According to HSE06, NbO₄Ta in No. 12 (temperature: 300) has a lattice thermal conductivity along c at 300 K by the Boltzmann equation in HSE06 of 9.78 W/(m K). According to HSE06, BeGeN₂ in No. 115 (temperature: 300) has a lattice thermal conductivity along c at 300 K by the Boltzmann equation in HSE06 of 69.25 W/(m K). At the HSE06 level, LiTaO2 in R3m (temperature: 300, grain: 20) shows a lattice thermal conductivity along c at 300 K by the Boltzmann equation in HSE06 of 5.87 W/(m K). According to HSE06, Ir₃RhS₆ in No. 146 (temperature: 300) has a lattice thermal conductivity along c at 300 K by the Boltzmann equation in HSE06 of 35.72 W/(m K). According to HSE06, HfSnO4 in Cmmm (temperature: 300) has a lattice thermal conductivity along c at 300 K by the Boltzmann equation in HSE06 of 47.73 W/(m K). According to HSE06, InGa7Se11 in P1 (temperature: 300) has a lattice thermal conductivity along c at 300 K by the Boltzmann equation in HSE06 of 0.98 W/(m K). According to HSE06, Bi₂CaMg₂ in No. 164 (temperature: 300) has a lattice thermal conductivity along c at 300 K by the Boltzmann equation in HSE06 of 4.62 W/(m K). When it is measured, the thermal conductivity is 2.91 W/(m K) (polycrystal, 295 K, less the electrons' part, measured total less Wiedemann-Franz electronic part). At the HSE06 level, tetragonal PTO in No. 99 (temperature: 300) shows a lattice thermal conductivity along c at 300 K by the Boltzmann equation in HSE06 of 3.35 W/(m K). When it is measured, the thermal conductivity is 2 W/(m K) (single crystal). According to HSE06, SiSe2 in I-42d (temperature: 300) has a lattice thermal conductivity along c at 300 K by the Boltzmann equation in HSE06 of 7.37 W/(m K) and a rise in the lattice thermal conductivity in HSE06 at 300 K with one isotope of each element of 4.7 %. At the HSE06 level, CdRh2S4 in Fd-3m (temperature: 300, grain: 50) shows a lattice thermal conductivity along c at 300 K by the Boltzmann equation in HSE06 of 21.20 W/(m K) and a share of the lattice thermal conductivity in HSE06 at 300 K that is left in grains of 50 nm of 31 %. According to HSE06, AlO₃Rh in No. 161 (temperature: 300) has a lattice thermal conductivity along c at 300 K by the Boltzmann equation in HSE06 of 40.53 W/(m K). At the HSE06 level, O₄PtSn in No. 65 (temperature: 300) shows a lattice thermal conductivity along c at 300 K by the Boltzmann equation in HSE06 of 91.62 W/(m K). At the HSE06 level, MoSiN4 in R3m (temperature: 300, grain: 20) shows a lattice thermal conductivity along c at 300 K by the Boltzmann equation in HSE06 of 110.37 W/(m K). At the HSE06 level, iridium(III) sulfide in No. 60 (temperature: 300) shows a lattice thermal conductivity along c at 300 K by the Boltzmann equation in HSE06 of 43.23 W/(m K). According to HSE06, Cd₂SSe in No. 115 (temperature: 300, grain: 1000) has a lattice thermal conductivity along c at 300 K by the Boltzmann equation in HSE06 of 11.62 W/(m K). According to HSE06, cristobalite-type BAsO4 in I-4 (temperature: 300) has a lattice thermal conductivity along c at 300 K by the Boltzmann equation in HSE06 of 35.18 W/(m K). At the HSE06 level, 3C-silicon carbide (temperature: 300) shows a lattice thermal conductivity along c at 300 K by the Boltzmann equation in HSE06 of 529.86 W/(m K). Measurements on it find a thermal conductivity of 490 W/(m K) (β (3C), single crystal, 300 K). According to HSE06, BeTe₂Zn in No. 160 (temperature: 300) has a lattice thermal conductivity along c at 300 K by the Boltzmann equation in HSE06 of 19.57 W/(m K) and a rise in the lattice thermal conductivity in HSE06 at 300 K with one isotope of each element of 7.6 %. According to HSE06, As₃B₄P in No. 215 (temperature: 300) has a lattice thermal conductivity along c at 300 K by the Boltzmann equation in HSE06 of 442.00 W/(m K). At the HSE06 level, Ga₂O₅Pt in No. 12 (temperature: 300) shows a lattice thermal conductivity along c at 300 K by the Boltzmann equation in HSE06 of 15.11 W/(m K). At the HSE06 level, Mo₂O₁₁P₂ in No. 42 (temperature: 300) shows a lattice thermal conductivity along c at 300 K by the Boltzmann equation in HSE06 of 1.67 W/(m K). At the HSE06 level, BaLaS₄Sc₂Se₂Tl in No. 9 (temperature: 300) shows a lattice thermal conductivity along c at 300 K by the Boltzmann equation in HSE06 of 0.61 W/(m K). At the HSE06 level, LiCu5V2S8 in P-42m (temperature: 300) shows a lattice thermal conductivity along c at 300 K by the Boltzmann equation in HSE06 of 3.44 W/(m K). According to HSE06, Bi₅O₁₅V₃ in No. 1 (temperature: 300) has a lattice thermal conductivity along c at 300 K by the Boltzmann equation in HSE06 of 0.89 W/(m K).